WC predicts that In replacing Al (In$_\text{Al}$) in B1 aluminium nitride (1 in every 27 substituted) (remark: doubtful: it includes the strain energy of another functional's geometry) has a substitution energy E$_{sub}$ of 5.0 eV.
PBE+D3(BJ) gives neutral interstitial Mg (Mg$_\text{i}$) in ordered Mg$_{0.4}$Cd$_{0.6}$Te in Cm, No. 8 (pure-element reservoirs, 30-atom supercell) (remark: doubtful: it includes the strain energy of another functional's geometry) a ΔE$_f$ of 1.3 eV.
r2SCAN gives Zr substituting for Bi in SnBiSbTe4 in R3m (1 in 4) (remark: doubtful: it includes the strain energy of another functional's geometry) a substitution energy E$_{sub}$ of -1.4 eV.
PBEsol gives silicon(IV) oxide in I4$_1$/amd, No. 141 an average volume per atom of 9 Å3/atom. As measured, SiO2 (P3121) has a volume of 12.56 Å³/atom (diffraction).
EAM (force field) gives the (001) surface plane of face-centered cubic platinum (11.9-Å-thick slab) a γ$_{surf}$ of 2.2 J m-2. Measurements on Pt (Fm-3m) find a mean surface energy of 2.28 J/m² (polycrystal).
r2SCAN+SOC gives Th$_3$YP$_7$Cl in Cm, No. 8 (far configuration) (remark: doubtful: it includes the strain energy of another functional's geometry) a defect pairing energy (negative when pairing is favourable) of 1.370 eV.
PBEsol gives Al$_2$Ga$_2$In$_4$Sb$_3$As$_5$ in Amm2, No. 38 a ΔE$_{mix}$ vs. Pmm2 In$_2$GaAlSb$_4$ and Pmm2 In$_2$GaAlAs$_4$ of 18.36 meV/atom.
r2SCAN predicts that Hg$_3$CaSr$_2$ in P$\bar{3}$m1, No. 164 has an electronic density of states near the Fermi level (within about 0.4 eV) of 0.603 states/eV per atom.
PET-OMAD-S+D3(BJ) (machine-learned potential) gives an atomically thin sheet of bismuth sulphide in R$\bar{3}$m, No. 166 (3-layer) a cleaving energy of 0.6 J m-2.
r2SCAN+D4 predicts that a neutral F interstitial in HgTe in P3221 (under +2.25% of biaxial strain in the (0001) plane, 24-atom cell, Te-rich) (remark: doubtful: it includes the strain energy of another functional's geometry) has a ΔE$_f$ of -1.5 eV.
PET-OMat-S (machine-learned potential) predicts that NiHfGeSi in Pmn2$_1$, No. 31 has a formation energy from the elements of -0.4 eV/atom.
PBE+D3(BJ) gives As replacing Se (As$_\text{Se}$) (next to 3 Zr) in TiZrS$_2$Se$_2$ in P3m1, No. 156 (25% As doping, -3% biaxial strain in the (0001) plane) a cell parameter a of 3.456 Å, a unit-cell parameter c of 11.66 Å, an average distance from the dopant site to its 3 nearest neighbors of 2.785 Å and a relative variation of the volume per atom of -0.875 %.
PET-OMat-S+D3(BJ) (machine-learned potential) predicts that Ga2TeSe in P3m1 has a C$_{44}$ of 10.28 GPa and a Poisson's ratio (Voigt–Reuss–Hill average) of 0.248.
PBE gives the (001) surface plane of NaCl-type gadolinium monoantimonide (15.3-Å-thick slab) (remark: doubtful: it includes the strain energy of another functional's geometry) a γ$_{surf}$ of 0.5 J m-2.
GFN1-xTB (tight binding) gives B2NP in Cm a computed largest energy gap near the Fermi level of 2.395 eV and a computed occupied-unoccupied gap of 2.395 eV.
r2SCAN gives Sc6Ga2AlInN10 in Amm2 an average nearest-neighbor distance around In (CN = 6) of 2.264 Å.